Computed values

## SbNbO4 (Cmc21, No. 36), under biaxial strain of -1.6% in the (001) plane
r²SCAN results
volume: 13.7 Å³/atom
expt.: unstrained SbNbO4 (Pna21): volume = 13.47 Å³/atom (diffraction)

## Zr3AgZn2 (P4/mmm)
r2SCAN+rVV10 results
volume: 18.7 Å³/atom

## Sn2SiC (P3m1), -1% uniaxial strain along [0001]
mBEEF results
volume: 21.4 Å³/atom

## CuInSiGeO6 (R3)
PBEsol results
volume: 9.5 Å³/atom

## Ca3Hg2P4 (C2/m, No. 12)
r²SCAN results
volume: 22.2 Å³/atom

## Sc2PdAg (Fm-3m, No. 225)
vdW-DF2 results
volume: 20.3 Å³/atom

## AgCuIn2 (I4/mmm, No. 139)
r2SCAN-L results
volume: 19.3 Å³/atom

## alpha-PbO2-type germanium dioxide (Pbcn, No. 60), under biaxial strain of +0.75% in the (001) plane
LAK results
volume: 9.4 Å³/atom
expt.: unstrained GeO2 (P42/mnm): volume = 9.26 Å³/atom (diffraction)

## Na2CdSiS2Se2 (Fmm2, No. 42)
PBEsol results
volume: 25.7 Å³/atom

## MgHfIrAl (F-43m)
PET-OMat-S (machine-learned potential) results
volume: 16.6 Å³/atom

## InSi2HS (P3m1, No. 156)
rev-vdW-DF2 results
volume: 21.0 Å³/atom

## CaB2C2 (Pnnm)
r²SCAN results
volume: 11.0 Å³/atom